First-principles data

Compound & Space group & System & Functional & Remark & Result & expt. \\
\hline
VMoO5 & P4/n & - & HSE & - & highest spin magnetic moment among all atomic sites 0.748 μB & ordered moment = 0.41 μB (for V, 2 K, neutron powder diffraction) \\
Th2S3-type Ti$_{2}$O$_{3}$ & - & Hf-on-Ti substitution (site 2 of 2), 4.17% Hf & r²SCAN50+SOC & doubtful & calculated max. energy gap near E$_{F}$ 3.294 eV; calculated HOMO-LUMO energy gap ΔE$_{HL}$ 3.294 eV & undoped Ti2O3 (corundum, R-3c): band gap = 0.1 eV (earlier experiment) \\
yttrium tantalum niobium silicide Y$_{2}$TaNbSi$_{2}$ & P$\bar{4}$m2, No. 115 & - & HSE12 & - & near-Fermi-level density of states (DOS, window half-width ≈ 0.4 eV) 0.614 states/eV per atom & - \\
intermetallic Hf$_{5}$Co$_{4}$Zn(110) surface & P4/mmm, No. 123 & 8.9 Å film & HSE & - & near-Fermi-level density of states (DOS, window half-width ≈ 0.2 eV) 0.396 states/eV per atom; near-E$_{F}$ spin polarization 27.03 %; highest spin magnetic moment among all atomic sites 1.688 μB & - \\
rhombohedral O$_{6}$RuScSr$_{2}$ & #148 & Ru$_\text{Sr}^{×}$, supercell size: 30 atoms & r²SCAN & not the ground state & highest spin magnetic moment among all atomic sites 1.702 μB & - \\
intermetallic Ca$_{2}$RuIrSn$_{4}$ & Amm2, No. 38 & Fe-on-Ir substitution, 1 in 4 & HSE & - & near-Fermi-level density of states (DOS, window half-width ≈ 0.4 eV) 0.357 states/eV per atom; near-E$_{F}$ spin polarization -2.01 %; net spin magnetization integrated over the cell 2.804 μB; highest spin magnetic moment among all atomic sites 3.010 μB & - \\
2H-MoTe2 & P63/mmc & Sn substituting for Mo, 1 in 8 & DFT-LDA & doubtful & net spin magnetization integrated over the cell 0.245 μB; highest spin magnetic moment among all atomic sites 0.069 μB & - \\
ordered Sc$_{0.5}$Al$_{0.5}$N & P4mm, No. 99 & Ca-on-Sc substitution (site 1 of 3), 1 in 12 & r²SCAN & - & substitution energy E$_{sub}$ 4.61 eV & - \\